Computed values

Calculations on Mo_{Ti} (site 2 of 2) in GaTi3O (Cmcm, #63) (1 in 18) with PBEsol yield a substitution energy of 1.57 eV.
With r2SCAN, we obtain for a film, in (0001) orientation, of CuAu3 (about 12 Å thick ({0001} on the underlying hexagonal axes), with Pd for the outermost Au) an electronic density of states near the Fermi level (within about 0.2 eV) of 0.408 states/eV per atom.
With HSE12s, we obtain for Hf4C2AsTe (P-6m2, #187) a calculated band gap Eg of 0.00 eV.
Calculations on Al substituting for Ga in rock-salt GaN (Fm-3m) (3.7% Al) with optB88-vdW yield a calculated largest eigenvalue gap in the neighborhood of the Fermi level of 0.544 eV and a calculated energy gap between occupied and unoccupied states of 0.544 eV. Experimentally, undoped GaN (wurtzite, P63mc) has a band gap of 3.4 eV (optical).
Calculations on Pb2HfRuO6 (I4/m) with r2SCAN yield a unit-cell edge length a of 5.673 angstrom and a lattice parameter c of 8.134 angstrom.
Calculations on a (11-20) film of Ca2N (about 7 Å thick, with Ba for the outermost Ca) with PBEsol yield a workfunction of 1.90 eV.
Calculations on As_{N} (site 1 of 4) in Sc5Y3N8 (C2/m, #12) (1 in 16) with HSE06 (remark: doubtful: it includes the strain energy of another functional's geometry) yield a substitution energy of 3.82 eV.
Calculations on the (100) surface of NiVSi (Pnma, #62) (14.8 Å film) with HSE06 (remark: doubtful: it includes the strain energy of another functional's geometry) yield a surface energy of 3.17 J/m².
With r2SCAN, we obtain for V_{Ag}^× (site 2 of 3) in AlAg5 (Pmmn, #59) (24-atom cell, Al-rich) a defect formation energy of 0.76 eV.
Calculations on ScAlN2 (P2/m) with HSE06 yield a calculated largest eigenvalue gap in the neighborhood of the Fermi level of 1.900 eV and a calculated energy gap between occupied and unoccupied states of 1.900 eV.
Calculations on ordered CoGe1.5Sn0.5 (Aem2, #39) with r2SCAN yield a ρ_calc of 8.219 g cm⁻³, a mean nearest-neighbour distance of 2.482 angstrom, a unit-cell edge length a of 5.768 angstrom, a lattice parameter b of 10.99 angstrom, a lattice parameter c of 5.793 angstrom and an average distance between Sn and its 11 nearest neighbours of 2.831 angstrom.
With r2SCAN, we obtain for a (110) film of ZrTiPd2 (about 13 Å thick (on the ordered crystal's own axes), with Pt for the outermost Pd) a workfunction of 3.88 eV.
Calculations on In substituting for Tb in Ba2TbSbO6 (Fm-3m) (1 in 4) with r2SCAN yield a total magnetic moment per cell of 18 μ_B and a maximum local spin moment of 5.857 μ_B.
Calculations on the (11-20) surface of Zn3CdMgTe5 (R3m, #160) (4.4 Å film) with AM05 (remark: doubtful: it includes the strain energy of another functional's geometry) yield a surface energy of 0.23 J/m².
With HISS, we obtain for the (001) surface of Zn2YGe2 (Cmcm, #63) (7.9 Å film) an electronic density of states near the Fermi level (within about 0.2 eV) of 0.389 states/eV per atom.
Calculations on SnPbBiLaO6 (R3, #146) with HSE06 (remark: doubtful: it includes the strain energy of another functional's geometry) yield an E_f of -1.84 eV/atom.
Calculations on a 2D sheet of PtVSe3Te (Pm, #6) (1 layer) with HSE06+D3(BJ) yield a magnetic moment of 0.17 μB/atom.
Calculations on V_{Pt}^× (4-fold site) in AlPt3Ca2Ge4 (P-4m2, #115) (30-atom cell) with HSE06 yield an electronic density of states near the Fermi level (within about 0.4 eV) of 0.323 states/eV per atom.
Calculations on Ba2ScBiO2Te3 (Cm) with TPSS (remark: doubtful: it includes the strain energy of another functional's geometry) yield an E_f of -1.85 eV/atom.
With r2SCAN, we obtain for Mg_{In}^× in InMg3 (P63/mmc, #194) (24-atom cell) a mean outward displacement of first-shell atoms from the defect site of -0.003 angstrom and a maximum host-atom displacement of 0.017 angstrom.
Calculations on the (110) surface of AgKCsSb (Ama2, #40) (12.8 Å film) with HSE06 (remark: doubtful: it includes the strain energy of another functional's geometry) yield a surface energy of 0.48 J/m².
With HSE06, we obtain for the (100) surface of rubidium trichlorostannate (P21/m, #11) (16.5 Å film) an E_vac − E_CBM of 2.28 eV.
Calculations on the (10-10) surface of Sc4PdNi3 (R-3m) (6.5 Å film) with r2SCAN+rVV10 (remark: doubtful: it includes the strain energy of another functional's geometry) yield a surface energy of 1.81 J/m².
Calculations on the (11-20) surface of Au2InSn (R3m) (7.9 Å film) with PBEsol yield a workfunction of 4.33 eV.